Computed values

Formula; Space group; Case; Functional; Remark; Result; observed
SnBi2Te4; No. 166; -; DD-r2SCANH; -; theoretical electronic band gap 0.8 eV; -
KNa2Au3BiSb; R3m; -; SOGGA; -; wavenumber of the lowest-lying optical phonon at the Brillouin zone centre (negative if imaginary) 41.70 cm^-1; -
RaSnF6; No. 148; -; r2SCAN; -; "wavenumber of the lowest-lying optical phonon at the Brillouin zone centre (negative if imaginary) 86.41 cm^-1; average high-frequency dielectric constant 2.325; static refractive index n(0) averaged over directions 1.525; signed birefringence (n_ε − n_ω) 0.028"; -
Na2CaHfTe4; No. 10; -1.6% biaxial strain in the (001) plane; PBEsol; without LO-TO splitting; highest optical phonon frequency at Γ 215 cm^-1; -
2-MnP4; P-1; -1% biaxial strain in the (010) plane; MACE-MPA-0+D3(BJ) (machine-learned potential); -; average volume per atom 14 Å³ per atom; unstrained MnP4 (P-1): volume 14.61 Å³/atom (diffraction)
B4N2PAs; No. 160; +2.4% uniaxial strain along [11-20], other dimensions held; r2SCAN; -; "average nearest-neighbor distance 1.708 Å; shortest As–neighbor distance in the first coordination shell 1.914 Å; maximum first-shell bond length around arsenic 2.057 Å"; -
Mo2TiTe6; C2/m; on the lattice of Zr2TiTe6; r2SCAN+rVV10; -; average DOS within approximately ±0.2 eV of the Fermi level 0.530 states/eV per atom; -
MoRu5Al4; P4/mmm; -; PBEsol; -; "c33 346.5 GPa; c44 137.9 GPa; isotropic Poisson ratio (VRH) 0.293; longitudinal sound speed in the polycrystalline material 6.596 km/s; polycrystalline shear wave velocity 3.570 km/s; Debye temperature (elastic) 498.9 K"; -
TaRhCoZn; No. 119; at 20 GPa; r2SCAN; -; "a-axis lattice constant 3.908 Å; c 6.610 Å; mass per unit volume 13.43 g/cm³; average nearest-neighbor distance 2.559 Å; shortest Rh–neighbor distance in the first coordination shell 2.559 Å; maximum first-shell bond length around rhodium 2.763 Å"; -
NiAg3; Pm-3m; -; HSE12s; doubtful; "average DOS within approximately ±0.2 eV of the Fermi level 0.268 states/eV per atom; mean Fermi speed 8.928 10⁵ m/s"; -
TiAu3; No. 221; -; PBEsol+SOC; -; "average DOS within approximately ±0.2 eV of the Fermi level 1.387 states/eV per atom; largest single-site spin moment (m_max) 1.050 μB; maximum on-site orbital magnetic moment (absolute value) 0.076 μB"; -
LiRh2NiC; No. 123; on the lattice of MgRh2NiC; PBEsol+SOC; -; net magnetic moment μ 0.0 Bohr magnetons per atom; -
Pb2Sn2SeS2Te; No. 8; -; MACE-MPA-0 (machine-learned potential); -; "highest Γ-point phonon frequency of the simulation cell 177.4 cm^-1; mixing energy relative to Pb2Sn2S3Te and Pb2Sn2Se3Te in the Cm structure -0.308 meV atom⁻¹"; -
TiRhBi; F-43m; -; TPSSh; -; average volume per atom 20 Å³ per atom; -
zircon lutetium vanadate; -; at 6 GPa; PET-OMAD-S (machine-learned potential); -; average volume per atom 12 Å³ per atom; LuVO4 (I41/amd) at ambient pressure: volume 12.80 Å³/atom (298 K, diffraction)
Be2SnSiP4; No. 82; -; r2SCAN; without LO-TO splitting; highest optical phonon frequency at Γ 598 cm^-1; -
Ca2CdSO6; No. 148; -; r2SCAN+D3(BJ)-ATM; -; heat of formation -2.0 eV/atom; -
Na2HOCl; No. 11; -; r2SCAN; -; average electron effective mass 0.44 m₀; -
Hf2GaC; No. 194; -; SOGGA; -; heat of formation -0.8 eV/atom; -
InGaTe; P3m1; +2% uniaxial strain along [0001], other dimensions held; vdW-DF3-opt2; -; theoretical electronic band gap 0.0 eV; -
V6Mo3AlZn2; Immm; -; PBEsol; -; "average DOS within approximately ±0.4 eV of the Fermi level 1.000 states/eV per atom; modulus of rigidity (Hill average) 48.08 GPa; modulus of elasticity (Hill average) 133.4 GPa; highest Γ-point phonon frequency of the simulation cell 367.0 cm^-1; mixing energy relative to V2MoAl and V2MoZn in the Fm-3m structure -1.067 meV atom⁻¹; isotropic Poisson ratio (VRH) 0.387"; -
Mo4TeSSe6; No. 8; -; r2SCAN+D3(BJ); -; average volume per atom 21 Å³ per atom; -
Al4N3P; No. 6; -1.5% biaxial strain in the (001) plane; PET-OMAD-S (machine-learned potential); -; wavenumber of the lowest-lying optical phonon at the Brillouin zone centre (negative if imaginary) 153.4 cm^-1; -
K2AsF5; No. 107; -; PET-MAD-S 1.6 (machine-learned potential); -; average volume per atom 17 Å³ per atom; -
strontium orthogermanate; No. 139; -; r2SCAN; without LO-TO splitting; highest optical phonon frequency at Γ 613 cm^-1; -
MoIr5; No. 65; at 12 GPa; r2SCAN+SOC; -; theoretical electronic band gap 0.0 eV; -
SrPb4Se5; No. 71; -; PBEsol; doubtful; "average high-frequency dielectric constant 16.02; static refractive index n(0) averaged over directions 4.002"; -
MgBe4S2Se3; No. 44; on the lattice of CdBe4S2Se3; r2SCAN; -; "wavenumber of the lowest-lying optical phonon at the Brillouin zone centre (negative if imaginary) 66.91 cm^-1; average high-frequency dielectric constant 5.088; static refractive index n(0) averaged over directions 2.256"; -
Au3AgCu2; No. 123; -; PET-OMAD-S (machine-learned potential); -; heat of formation -0.1 eV/atom; -
NaVCl6; No. 148; -; LDA; doubtful: it relaxed to a cell whose proportions differ from the given one's by over 8%; heat of formation -1.4 eV/atom; -
Ti2AuC; R3m; -; PBEsol; -; average volume per atom 14 Å³ per atom; -
YAgS2; No. 156; -; PET-OMAD-S (machine-learned potential); -; "wavenumber of the lowest-lying optical phonon at the Brillouin zone centre (negative if imaginary) 70.85 cm^-1; mean κ_lat (T = 300 K) 1.288 W/m·K; phonon thermal conductivity perpendicular to the c-axis at 300 K 1.530 W/m·K; lattice thermal conductivity κ_L along c at 300 K 0.803 W/m·K; mean κ_lat of the monoisotopic crystal at T = 300 K 1.290 W/m·K"; -